Computed values

crystal, space group, case, functional, remark, result, experiment
HgIn2As2Br2, C2, +2.25% shear strain between [001] and [010], PW91, -, directionally averaged hole effective mass (harmonic mean) 0.630 m0; E(ε) − E(0) 0.617 meV/atom; shear component of the stress tensor 0.263 GPa, -
ScPb2NbO6, Pmm2, -0.8% uniaxial strain along [010], r²SCAN, -, E(ε) − E(0) 0.499 meV/atom; uniaxial stress (tension positive) -1.348 GPa, -
rhombohedral bismuth ferrite, R3c, +2% uniaxial strain along [0001], GGA-PBEsol, not the ground state, density of states within about 0.2 eV of the Fermi energy 0.616 states/eV per atom; spin polarisation near the Fermi level -62.89 %; largest local spin magnetic moment μ_spin 2.853 Bohr magnetons, "unstrained BiFeO3 (rhombohedrally distorted perovskite, R3c): ordered moment 4.11 μB (single crystal, for Fe)"
In2PAs, P-4m2, +1.5% uniaxial strain along [001], LDA, -, volume 26 Å3/atom, -
MnAu, Pm-3m, -0.5% uniaxial strain along [001], LDA, -, net spin moment 0.0 Bohr magnetons per atom, -
InScPI, P4mm, at 1.5 GPa, rev-vdW-DF2, -, density of states within about 0.2 eV of the Fermi energy 0.122 states/eV per atom, -
β-Mn2V2O7, C2/m, -2.4% uniaxial strain along [010], SCAN, -, net spin moment 0.9 Bohr magnetons per atom, -
rock-salt sodium hydride, -, -, GLLB-SC, -, calculated VBM–CBM gap 8.0 eV, -
ZrSiN2O, Cc, -, GGA-PBEsol, -, E_form -1.9 eV per atom, -
ZrSnSe4, P3m1, at 1.5 GPa, PBE+D3(BJ), doubtful: the gap is so narrow that the bands may be crossed or inverted, calculated VBM–CBM gap 0.1 eV, -
Sb2S3, C2/m, -1.5% uniaxial strain along [100], PBE0@PBE, -, calculated VBM–CBM gap 2.0 eV, unstrained Sb2S3 (Pnma): band gap 1.78 eV (direct)
NiB, Cmcm, +0.75% uniaxial strain along [001], LDA, -, volume 8 Å3/atom, unstrained NiB (Cmcm): volume 8.02 Å³/atom (diffraction)
Cd4HgTe5, R3m, +1.6% biaxial strain in the (0001) plane, PET-OMat-S (machine-learned potential), -, E(ε) − E(0) 3.836 meV/atom; mean in-plane stress (negative in compression) 1.040 GPa, -
antiperovskite Sc3InC, -, -, GGA-PBEsol, -, Hill-averaged shear modulus G_H 87.77 GPa; VRH-averaged elastic modulus E 206.2 GPa; C11 230.7 GPa; C12 42.94 GPa; C44 83.91 GPa; polycrystalline Poisson's ratio ν (Hill average) 0.174, -
Rb2S3 (rubidium trisulfide), Cmc2_1, "+1% biaxial strain in the (100) plane, other dimensions held", GLLB-SC, -, conduction-band effective mass 0.76 m0, -
I (iodine), Fmmm, at 2 GPa, r²SCAN+rVV10, -, density of states within about 0.4 eV of the Fermi energy 0.476 states/eV per atom, -
Al2PBr, R3m, on the lattice of Ga2PBr, GW (G₀W₀@PBEsol), -, calculated VBM–CBM gap 1.2 eV, -
epsilon-Cu3Sn, Pmmn, +0.75% biaxial strain in the (001) plane, LDA, -, volume 13 Å3/atom, unstrained Cu3Sn (Pmmn): volume 14.05 Å³/atom (diffraction)
AgBiAsI, R3m, -, MACE-MPA-0+D3(BJ) (machine-learned potential), -, E_form -0.2 eV per atom, -
In2Ga3P3As2, Cm, -, HSE06@PBE, -, calculated VBM–CBM gap 1.2 eV, -
MnP-type palladium monogermanide, Pnma, -0.5% uniaxial strain along [100], GGA-PBE, -, d_max from Ge to its first coordination shell 2.979 Å; average lateral strain 0.219 %, -
Ag3Cu3Sn2, Pm, -0.75% uniaxial strain along [010], LDA, -, a 4.962 Å; b 4.433 Å; c-axis length 5.651 Å; calculated density 10.04 g/cm^3; mean nearest-neighbour distance 2.703 Å; shortest Sn–neighbor distance in the first coordination shell 2.696 Å, -
Pb3Zr3In2N2, P-4m2, -, PET-MAD-S 1.6 (machine-learned potential), without LO-TO splitting, highest optical phonon frequency at Γ 534 cm-1, -
Pb2HfTiO6, P4/mmm, -, GGA-PBE, -, E_form -2.3 eV per atom, -